Simulation summary

| Formula | Symmetry | Case | expt. | Functional | Remark | Result |
|---|---|---|---|---|---|---|
| Lu2Se7Si2 | C2/m | - | - | MACE-MPA-0 (machine-learned potential) | - | bulk modulus 46 GPa |
| Au3AgZn4 | R-3m | - | - | PET-OMat-S (machine-learned potential) | - | bulk modulus 102 GPa |
| Pt5Au | P4/mmm | - | - | MS1 | - | density of states within about 0.2 eV of the Fermi level 1.341 states/eV per atom |
| spinel nickel germanate | - | -1% isotropic strain within the (001) plane | - | HSE06 | - | volume 9.8 Å³ per atom |
| SSe7Sn3Zr | P3m1 | - | - | HSE06+D3(BJ) | - | computed band gap 0.94 eV |
| BaCdSr2 | I4/mmm | same cell size and shape as BaSr2Zn | - | HISS | - | density of states within about 0.2 eV of the Fermi level 0.805 states/eV per atom |
| Au6Nb2Ta | R-3m | at 4 gigapascals | - | PBEsol | - | lowest optical phonon at the zone centre (negative if imaginary) 53.89 cm⁻¹ |
| O6Sc2Sr3 | I4/mmm | +1.2% isotropic strain within the (001) plane | - | SevenNet-l3i5 (machine-learned potential) | - | energy relative to the unstrained cell 2.763 meV/atom; mean in-plane stress, positive in tension 2.359 GPa |
| alpha-TiNBr | Pmmn | - | volume 18.26 Å³/atom (diffraction) | LDA | - | volume 17.3 Å³ per atom |
| Ba3OTe2 | P-3m1 | - | - | WC | - | computed smallest direct gap 1.524 eV |
| Ba2H4Pt | I4/mmm | same cell size and shape as Sr2PtH4 | - | r2SCAN | - | static dielectric constant 11.8 |
| Al2Cu2Hf2IrPt | P-4m2 | - | - | PBEsol | - | resistivity at 300 K 94.9 μΩ cm |
| Sn2TaTi3 | P-3m1 | - | - | r2SCAN | - | density of states within about 0.2 eV of the Fermi level 0.693 states/eV per atom; Drude plasma energy (mean over directions) 2.595 eV; Drude plasma energy (in the basal plane) 2.285 eV; Drude plasma energy (along c) 3.125 eV; resistivity times mean free path, ρλ (mean over directions) 20.14 10⁻¹⁶ Ω m²; resistivity times mean free path, ρλ (in the basal plane) 25.85 10⁻¹⁶ Ω m² |
| CGa2Ti6 | P4/mmm | - | - | PET-MAD-S 1.6 (machine-learned potential) | - | bulk modulus 123 GPa |
| Sr2PtH4 | I4/mmm | - | - | B3PW91 | - | volume 14.9 Å³ per atom |
| AsBe2P3Sn2 | C2 | - | - | mBJ | - | hole mass (harmonic mean over directions) 0.275 m_e |
| H6RuSr2 | Fm-3m | - | - | DD-r²SCANH | - | computed smallest direct gap 4.710 eV |
| As2CdP2PbSr4 | Pm | - | - | MACE-MPA-0 (machine-learned potential) | - | formation energy -0.82 eV per atom |
| As2BaCuSr | Cmc21 | shear strain of +4.5% between the [001] and [010] directions | - | r2SCAN | doubtful: it relaxed to a cell whose proportions differ from the given one's by over 8% | density of states within about 0.2 eV of the Fermi level 0.591 states/eV per atom; energy relative to the unstrained cell 3.423 meV/atom; shear stress 0.828 GPa |
| Al5As2P3 | R3m | -2.4% isotropic strain within the (0001) plane | - | PBEsol | - | lowest optical phonon at the zone centre (negative if imaginary) 52.81 cm⁻¹; mean lattice thermal conductivity at 300 K 39.54 W/(m K); lattice thermal conductivity across the c axis at 300 K 45.36 W/(m K); mean lattice thermal conductivity at 300 K with a single isotope of each element 39.54 W/(m K) |
| InKSTe | Cc | - | - | MACE-MPA-0 (machine-learned potential) | - | volume 36.0 Å³ per atom |
| NiO6SrTe | P312 | +1.2% isotropic strain within the (0001) plane | - | r2SCAN | - | volume 13.4 Å³ per atom |
| Ba2OS3Ti | Immm | - | - | PBEsol | - | mean electron effective mass 0.88 electron masses |
| TiAuCl6 | P-1 | on the lattice of ZrAuCl6 | - | HSE06+D3(BJ) | - | largest spin moment on one atom 0.450 μB |